Computed values

formula & space group & case & theory & remark & result & experiment \\
\hline
CoNiGeSi & Pmc21 & - & PBE & - & density of states within about 0.2 eV of the Fermi level 0.358 states/eV per atom & - \\
zinc zirconate & R3c & (112̄0) face, 10.6 Å film & PBEsol & - & ionization energy 6.77 eV & - \\
KLaTi₂O₆ (potassium lanthanum titanium oxide) & I4̄2m & (100) face, 8.2 Å film & HSE03 & - & ionization energy 6.96 eV & - \\
silicon(IV) oxide & Ima2 & neutral missing Si atom (v_{Si}), 48-atom cell, O-rich & PBE & doubtful: it includes the strain energy of another functional's geometry & formation energy 7.22 eV & - \\
Nb₂CAl & R3̄m & - & LDA & - & density of states within about 0.4 eV of the Fermi level 0.552 states/eV per atom & - \\
niobium(IV) sulfide & P6₃/mmc & - & PBE+D3(BJ) & - & density of states within about 0.2 eV of the Fermi level 0.848 states/eV per atom & - \\
intermetallic Li₆AgZn & R3̄m & - & PBEsol & - & lattice constant a 4.498 Å; lattice constant c 22.03 Å & - \\
alpha-germanium(II) selenide & Pnma & 2D sheet, 1 layer & HSE06@PBE & - & calculated smallest direct gap 1.606 eV & GeSe (Pnma): smallest direct gap 1.52 eV (nanostructure, 4 layers, diffuse reflectance) \\
CsSeO4 & I41/amd & neutral Cs vacancy, 24-atom cell, from the pure elements & PBEsol & - & formation energy 6.33 eV & - \\
lithium aluminum disulfide & P3m1 & (112̄0) face, 7.5 Å film & PET-OMat-S (machine-learned potential) & - & surface energy 0.27 J/m² & - \\
HfZrSe₄ (hafnium zirconium selenide) & P3̄m1 & neutral missing Zr atom (v_{Zr}), 24-atom cell & PBE & doubtful: the moment doesn't fit the electron count, so bands are partly filled on this k-mesh & net spin moment of the cell 0.607 μB; largest spin moment on one atom 0.106 μB & - \\
TaHfSe₃Te & Pm & neutral missing Se atom (v_{Se}) (site 4 of 6), 24-atom cell, from the pure elements & PBE & doubtful: it includes the strain energy of another functional's geometry & formation energy 3.45 eV & - \\
GeSi₂O₆ & C2 & In dopant on a Ge site (In_{Ge}), 1 in 4 & LDA & - & net spin moment of the cell 1 μB; largest spin moment on one atom 0.117 μB & - \\
intermetallic Cu₂Al₅ & P1̄ & (010) face, 17.0 Å film & PBE & - & calculated band gap 0.00 eV & - \\
NaAg₃Li₄S₄ (sodium silver lithium sulfide) & P4̄3m & - & PBE & - & volume 18.5 Å³ per atom & - \\
β-LiPb & Pm-3m & neutral Pb vacancy, 32-atom cell & r2SCAN & - & mean outward shift of the defect site's first shell of neighbours -0.155 Å; largest shift of a host atom 0.155 Å & - \\